wurtzite BeO in P63mc (+0.8% uniaxial strain along [0001]) was studied in HSE06@PBE, where its calculated lowest direct band-gap energy E_dir equals 9.460 eV. In the lab, unstrained BeO (wurtzite, P63mc) shows a band gap of 10.6 eV.
Within GGA-PBEsol, ordered Ge1.5Si1.5N4 in R3, rhombohedral (biaxial ε_∥ = +2.25%, (0001) plane) is found to have a calculated lowest direct band-gap energy E_dir of 2.304 eV.